Ag2 Al1 Li1 (Fm3̄m) by RPBE → lattice constant a 6.421 Å [measured: a = 6.316 Å (diffraction)]
Li1 Rh2 Si2 (P4/mbm) by r2SCAN → lattice constant a 6.989 Å, lattice constant c 2.738 Å [measured: a = 6.981, c = 2.746 Å (X-ray diffraction)]
polar orthorhombic ZrO₂ (space group Pca2_1) with 12.5% of the cations replaced by In and 12.5% by Ta, zero pressure, one Zr₂₄In₄Ta₄O₆₄ SQS by PBEsol (remark: not checked against measurements) → lattice constant a 5.259 Å, lattice constant b 5.035 Å, lattice constant c 5.070 Å
(Ca, Zr)-codoped w-GaN with Ca on 8.33% and Zr on 8.33% of cation sites, (0001) layer biaxially strained by 0%, one Ga₄₀Ca₄Zr₄N₄₈ quasirandom cell, no configurational averaging by PBEsol (remark: not checked against measurements) → lattice constant a 3.269 Å, lattice constant c 5.232 Å